{"formula": "Ba6Pt5O15", "sg": "#155", "xc": "r²SCAN", "density [g/cc]": 8.297, "mean nearest-neighbour distance [angstrom]": 2.172, "a [angstrom]": 9.905, "c [angstrom]": 14.41, "average Pt-site bond length (6 nearest neighbors) [angstrom]": 2.101}
{"formula": "CrPdP", "sg": "#189", "case": "spins up-up-down", "xc": "GGA-PBEsol", "mean nearest-neighbour distance [angstrom]": 2.401}
{"formula": "Fe4Al", "sg": "#87", "xc": "AM05", "remark": "doubtful: it includes the strain energy of another functional's geometry", "formation energy [eV/atom]": -0.09}
{"formula": "VSe", "sg": "#194", "case": "-1% biaxial strain in the (0001) plane", "xc": "r²SCAN", "remark": "not the ground state", "volume [Å³/atom]": 19.0, "measured": "unstrained VSe (P63/mmc): volume 16.59 Å³/atom (diffraction)"}
{"formula": "Cr6CSe2", "sg": "#12", "case": "on the lattice of Ti6CSe2", "xc": "GGA-PBEsol", "remark": "doubtful", "mean nearest-neighbour distance [angstrom]": 2.138, "mean first-shell distance at the Cr site [angstrom]": 2.244}
{"formula": "La2Au3Sn6", "sg": "#107", "case": "on the lattice of La2Cu3Sn6", "xc": "r²SCAN", "mean nearest-neighbour distance [angstrom]": 2.811, "mean first-shell distance at the Au site [angstrom]": 2.717}
{"formula": "Ba2AuAg3Pb4", "sg": "#115", "xc": "revTPSS", "computed bandgap [eV]": 0.00}
{"formula": "FeIr3Ni2", "sg": "#65", "xc": "r²SCAN", "magnetic moment per atom [Bohr magnetons per atom]": 0.68}
{"formula": "bcc SF6", "sg": "Im-3m", "case": "at 8 GPa", "xc": "QSGW", "computed bandgap [eV]": 14.48}
{"formula": "Be6CdHgTe8", "sg": "F-43m", "xc": "r²SCAN", "electron effective mass [mₑ]": 0.15}
{"formula": "La2AgPtGa4Al8", "sg": "#139", "xc": "GGA-PBEsol", "formation energy [eV/atom]": -0.54}
{"formula": "SrMnZnP", "sg": "#129", "xc": "GGA-PBEsol", "second-order elastic constant C13 [GPa]": 34.34, "second-order elastic constant C33 [GPa]": 96.29, "second-order elastic constant C44 [GPa]": 8.84, "largest on-site spin moment [μB]": 1.444, "Poisson's ratio (Voigt–Reuss–Hill average)": 0.348, "longitudinal wave velocity of the polycrystalline aggregate [km s⁻¹]": 4.238}
{"formula": "YbGa2Al2", "sg": "#139", "xc": "WC", "D(E) averaged from about 0.2 eV below to about 0.2 eV above EF [states/eV per atom]": 0.439}
{"formula": "Ga", "sg": "#223", "xc": "rMS-RPBEl", "remark": "doubtful: differences from other cells or methods may come from unequal k-meshes, smearings or other settings", "D(E) averaged from about 0.2 eV below to about 0.2 eV above EF [states/eV per atom]": 0.370}
{"formula": "In3AlAs2Sb2", "sg": "P-4m2", "xc": "MACE-MPA-0 (machine-learned potential)", "volume [Å³/atom]": 30.9}
{"formula": "BeCu2ZrS4", "sg": "#121", "xc": "B3LYP", "computed minimum direct band gap [eV]": 2.711}
{"formula": "InScBi", "sg": "#129", "xc": "SCAN", "D(E) averaged from about 0.2 eV below to about 0.2 eV above EF [states/eV per atom]": 0.815}
{"formula": "LaIr2Zn2", "sg": "#139", "case": "+1.8% shear strain between [100] and [001]", "xc": "HSE", "computed bandgap [eV]": 0.00}
{"formula": "Ba4As2S", "sg": "#227", "case": "on the lattice of Ba4P2S", "xc": "GGA-PBEsol", "Poisson's ratio (Voigt–Reuss–Hill average)": 0.451}
{"formula": "NaCl-type HgS", "xc": "PET-OMAD-S (machine-learned potential)", "volume [Å³/atom]": 20.2, "measured": "HgS (F-43m): volume 25.05 Å³/atom (diffraction)"}
{"formula": "VWMoMn", "sg": "#131", "xc": "OFR2", "volume [Å³/atom]": 13.7}
{"formula": "SiS2", "sg": "#227", "xc": "r2SCAN+D3(BJ)", "computed bandgap [eV]": 0.00}
{"formula": "AgPtB", "sg": "P-3m1", "case": "-2% uniaxial strain along [11-20]", "xc": "HSE12s", "remark": "doubtful: the cells may differ in a second way, such as a distortion that only some of them made, so their differences needn't come from the stated change", "D(E) averaged from about 0.4 eV below to about 0.4 eV above EF [states/eV per atom]": 0.308}
{"formula": "IrCo6Ti5", "sg": "#65", "xc": "GGA-PBEsol", "volume [Å³/atom]": 12.4}
{"formula": "ordered CsSrP0.5As0.5", "sg": "#99", "xc": "r²SCAN", "Hill shear modulus [GPa]": 8.69, "Hill-averaged Young's modulus [GPa]": 22.75, "second-order elastic constant C11 [GPa]": 38.90, "second-order elastic constant C12 [GPa]": 6.33, "second-order elastic constant C13 [GPa]": 13.57}
{"formula": "MoPt2Se3Te3", "sg": "#156", "xc": "SCAN+rVV10", "computed bandgap [eV]": 0.00}
{"formula": "Au2Pb5", "sg": "#166", "case": "at 1.5 GPa", "xc": "GGA-PBEsol", "D(E) averaged from about 0.2 eV below to about 0.2 eV above EF [states/eV per atom]": 0.509}
{"formula": "HfPtO4", "sg": "C2/m", "xc": "DFT-LDA", "remark": "doubtful: it includes the strain energy of another functional's geometry", "formation energy [eV/atom]": -2.11}
{"formula": "ordered Zn1.5Cd0.5GaNO2", "sg": "#1", "case": "+1.5% uniaxial strain along [100], other dimensions held", "xc": "GGA-PBEsol", "computed minimum direct band gap [eV]": 0.690}
{"formula": "Mg2LaBiO6", "sg": "R3", "xc": "r²SCAN", "formation energy [eV/atom]": -2.50}
{"formula": "ScGeNO2", "sg": "#24", "case": "on the lattice of ScHfNO2", "xc": "r²SCAN", "directional harmonic mean hole mass ⟨1/mh*⟩⁻¹ [mₑ]": 1.302}
{"formula": "Au2HgSiS3Se", "sg": "#8", "xc": "HSE", "photon energy at which the absorption coefficient reaches 10 μm⁻¹ [eV]": 3.134, "optical reflectivity at a wavelength of 589 nm [%]": 21.41, "real part of the complex refractive index at 589 nm": 2.722, "extinction coefficient at 589 nm": 0.029, "real part of the complex refractive index at 193 nm": 2.059, "extinction coefficient at 193 nm": 1.597}